{"compound": "Cd6SSe2Te3", "space_group": "Cm", "method": "GGA-PBE", "V/N [Å³ per atom]": 32}
{"compound": "orthorhombic cerium nickel silicide (CeNi4Si)", "space_group": "Cmmm, orthorhombic", "system": "biaxially strained by +0.75% in the (001) plane", "method": "SevenNet-l3i5 (machine-learned potential)", "V/N [Å³ per atom]": 14}
{"compound": "trigonal SiC", "space_group": "P3m1, trigonal", "method": "GFN1-xTB (tight binding)", "V/N [Å³ per atom]": 12, "measured": "SiC (R3m): volume = 10.35 Å³/atom (diffraction)"}
{"compound": "orthorhombic Pt-Ni-Al compound PtNiAl2", "space_group": "Pmn21, orthorhombic", "system": "biaxially strained by -3% in the (100) plane", "method": "GGA-PBE", "V/N [Å³ per atom]": 14}
{"compound": "Pb7S6Se", "space_group": "R3m", "method": "GGA-PBE", "V/N [Å³ per atom]": 36}
{"compound": "tetragonal cesium gold indium chloride (Cs2AuInCl6)", "space_group": "P4/mmm, tetragonal", "method": "PET-OMAD-S (machine-learned potential)", "V/N [Å³ per atom]": 28}
{"compound": "Ba2Zn3As2O2", "space_group": "I4/mmm", "system": "+3% biaxial strain in the (100) plane", "method": "GGA-PBEsol", "V/N [Å³ per atom]": 19}
{"compound": "orthorhombic hafnium zirconium nitride (HfZr2N3)", "space_group": "Cmcm, orthorhombic", "method": "PET-OMAD-S (machine-learned potential)", "V/N [Å³ per atom]": 12}
{"compound": "trigonal SbAlPAs", "space_group": "P3m1, trigonal", "method": "PET-OMat-S (machine-learned potential)", "V/N [Å³ per atom]": 28}
{"compound": "rhombohedral cobalt nickel silicide (CoNiSi4)", "space_group": "R-3m, rhombohedral", "system": "+2% axial strain in the [11-20] direction", "method": "GGA-PBEsol", "V/N [Å³ per atom]": 13}
{"compound": "rhombohedral ordered In0.8Al0.2P", "space_group": "R3m, rhombohedral", "method": "PET-MAD-S 1.6+D3(BJ) (machine-learned potential)", "V/N [Å³ per atom]": 24}
{"compound": "trigonal ordered InP0.5As0.5", "space_group": "P3m1, trigonal", "method": "GGA-PBE", "V/N [Å³ per atom]": 28}
{"compound": "trigonal HfSSe", "space_group": "P3m1, trigonal", "method": "PET-MAD-S 1.6+D3(BJ) (machine-learned potential)", "V/N [Å³ per atom]": 24}
{"compound": "BaTaTe3", "space_group": "P63/mmc", "method": "PET-OMat-S (machine-learned potential)", "V/N [Å³ per atom]": 33}
{"compound": "tetragonal copper zinc hafnium selenide (Cu2ZnHfSe4)", "space_group": "I-42m, tetragonal", "method": "GGA-PBEsol", "V/N [Å³ per atom]": 22}
{"compound": "rhombohedral sodium tantalum niobium oxide (Na2TaNbO6)", "space_group": "R3, rhombohedral", "method": "r2SCAN meta-GGA", "V/N [Å³ per atom]": 12}
{"compound": "tetragonal BaSr3Al2Nb2O12", "space_group": "I4mm, tetragonal", "method": "r2SCAN meta-GGA", "V/N [Å³ per atom]": 12}
{"compound": "tetragonal Mn-Fe-Ni compound Mn3Fe2Ni5", "space_group": "P4/mmm, tetragonal", "system": "biaxially strained by +0.75% in the (001) plane", "method": "PET-OMat-S (machine-learned potential)", "V/N [Å³ per atom]": 12}
{"compound": "spinel ZnCo2S4", "method": "MACE-MPA-0 (machine-learned potential)", "V/N [Å³ per atom]": 16}
{"compound": "Nb4As3P", "space_group": "C2", "method": "GGA-PBEsol", "V/N [Å³ per atom]": 17}
{"compound": "cubic CsSnBr3", "space_group": "Pm-3m", "method": "DFT-LDA", "V/N [Å³ per atom]": 36}
{"compound": "perovskite BaSnO3", "system": "-1% axial strain in the [111] direction", "method": "vdW-DF2", "V/N [Å³ per atom]": 16, "measured": "unstrained BaSnO3 (Pm-3m): volume = 13.87 Å³/atom (diffraction)"}
{"compound": "MgTlH3", "space_group": "Pm-3m", "method": "GGA-PBE", "V/N [Å³ per atom]": 13}
{"compound": "trigonal scandium indium gallium nitride (Sc3In2GaN6)", "space_group": "P3m1, trigonal", "method": "GGA-PBEsol", "V/N [Å³ per atom]": 11}